Simulation summary

With LAK, we obtain for FeO₃Tl (#167) (ferromagnetic) a near-Fermi-level density of states (DOS, window half-width ≈ 0.2 eV) of 0.185 states/eV per atom, a spin polarization around the Fermi energy of 16.52 % and a maximum local spin moment of 4.157 μB.

With DFT (PBE), we obtain for ruthenium ditelluride (#205) (+3% equibiaxial strain in (001)) a ρ of 8.344 g cm⁻³, a mean distance to the closest neighbouring atom of 2.685 Å, a minimum first-shell coordination distance d_min of Ru of 2.685 Å, a longest Ru–neighbour distance in the first coordination sphere of 2.743 Å and a relative change in the (001) interplanar spacing of -1.045 %. As measured, unstrained RuTe2 (pyrite, Pa-3) has a density of 9.066 g/cm³.

With GFN1-xTB (tight binding), we obtain for GeSi (#51) (-1% equibiaxial strain in (010)) a volume per atom of 22.8 A^3/atom.

Calculations on Mo₂Si₆W (#21) (uniaxial [100] strain of -2%) with DFT (PBEsol) yield an energy relative to the unstrained structure of 6.861 meV atom⁻¹ and a tension-positive uniaxial stress of -8.449 GPa.

Calculations on Cd₄Te₅Zn (#44) with optB88-vdW yield a computed Eg of 0.57 eV. Experimentally, Cd4Te5Zn (alloy, F-43m) has a band gap of 1.57 eV (300 K, optical transmission cut-on).

With DFT-LDA, we obtain for CoMnNi₆ (#123) a near-Fermi-level density of states (DOS, window half-width ≈ 0.2 eV) of 1.342 states/eV per atom, a spin polarization around the Fermi energy of -49.98 % and a maximum local spin moment of 2.972 μB.

Calculations on BiMnNa (#129) (-1.5% equibiaxial strain in (110)) with DFT (PBE) yield a volume per atom of 25.2 A^3/atom.

With DFT (PBE), we obtain for Ag₃Al₄La₂Pd₃ (#38) (-0.8% equibiaxial strain in (100)) a longest La–neighbour distance in the first coordination sphere of 3.674 Å and a relative change in the (100) interplanar spacing of 0.681 %.

Calculations on Pb₂Pd (#140) (+3% equibiaxial strain in (001)) with DFT (PBE) yield a near-Fermi-level density of states (DOS, window half-width ≈ 0.2 eV) of 0.555 states/eV per atom, an energy relative to the unstrained structure of 13.43 meV atom⁻¹ and an avg. in-plane stress (+ = tension) of 2.844 GPa.

With AM05, we obtain for Cd2SeTe (R3m) a frequency of the lowest Γ-point optical mode (negative values denote imaginary frequencies) of 29.13 1/cm.

With MACE-MPA-0 (machine-learned potential), we obtain for NO₂SrTa (#26) an energy per atom referenced to the I4/mcm structure of -51.04 meV atom⁻¹.

With r2SCAN meta-GGA, we obtain for cubic barium titanate (#221) (uniaxial [110] strain of -1.6%) a volume per atom of 12.6 A^3/atom. In experiments on unstrained BaTiO3 (Pm-3m), the volume is 12.86 Å³/atom (diffraction).